First-principles data

With r2SCAN meta-GGA, we obtain for trigonal ordered Ge0.5Si0.5O2 (space group P321) a cell volume per atom of 16.7 Å3/atom.

Calculations on monoclinic Fe2MnNi (space group P2/m) with SevenNet-l3i5 (machine-learned potential) yield an E_form of 0.00 eV per atom.

With GW (G0W0@PBEsol), we obtain for A-type lanthanum(III) oxide a computed electronic band gap of 5.66 eV. Measurements on it find a band gap of 5.34 eV (optical spectra).

With PET-OMat-S (machine-learned potential), we obtain for GeTaCSn (space group Pmm2) (remark: doubtful: it relaxed to a cell whose proportions differ from the given one's by over 8%) a cell volume per atom of 20.1 Å3/atom.

With EAM (force field), we obtain for rhombohedral TiTaW2Mo4 (space group R-3m) (+0.5% (0001) biaxial strain) a cell volume per atom of 16.3 Å3/atom.

Calculations on CaCrO4 (space group I41/amd) (-1.5% biaxial strain in the (001) plane) with revPBE yield a cell volume per atom of 14.4 Å3/atom. Experimentally, unstrained CaCrO4 (I41/amd) has a volume of 13.89 Å³/atom (diffraction).

With HSE06 hybrid DFT, we obtain for trigonal InAl5As2Sb4 (space group P3m1) a computed Eg^dir of 1.026 eV.

Calculations on La2MnFeO6 (space group R-3) (-1% uniaxial strain along [0001]) with DFT (PBEsol) (remark: not the ground state) yield a cell volume per atom of 11.6 Å3/atom.

With PET-OMat-S (machine-learned potential), we obtain for monoclinic Cu6SeS5 (space group Cm) (-2.4% biaxial strain in (010), no Poisson relaxation) a ΔE vs. the undeformed cell of 11.60 meV per atom and an average in-plane stress (σxx + σyy)/2 (tensile > 0) of -4.679 GPa.

With HSE06@PBE, we obtain for monoclinic SnWO5 (space group Cc) (at 6 GPa) a computed Eg^dir of 3.446 eV.

Calculations on rhombohedral ordered KTa0.5Nb0.5O3 (space group R3m) (+4.5% biaxial strain in (0001), no Poisson relaxation) with DFT (PBE) yield a ΔE vs. the undeformed cell of 40.02 meV per atom and an average in-plane stress (σxx + σyy)/2 (tensile > 0) of 9.617 GPa.

With r2SCAN+rVV10, we obtain for trigonal Sn4Si4C5Ge3 (space group P3m1) an electronic DOS in a window of about ±0.4 eV centered on the Fermi energy of 0.135 states/eV per atom.

With PBE+D3(BJ), we obtain for trigonal ordered ReS1.5Se0.5 (space group P3m1) a lowest zone-center optical phonon frequency (negative if imaginary) of 29.04 1/cm.

Calculations on AlInGa2O6 (space group P-3m1) (+1.5% biaxial strain in the (10-10) plane, other dimensions held) with DFT (PBE) (remark: doubtful) yield a mh* (harmonic average over directions) of 1.791 m0.

With PET-OMat-S (machine-learned potential), we obtain for trigonal NbSiC2 (space group P3m1) a lowest zone-center optical phonon frequency (negative if imaginary) of 64.19 1/cm.

Calculations on Zr4CoAu (space group I422) with rev-vdW-DF2 (remark: doubtful: it includes the strain energy of another functional's geometry) yield an E_form of -0.32 eV per atom.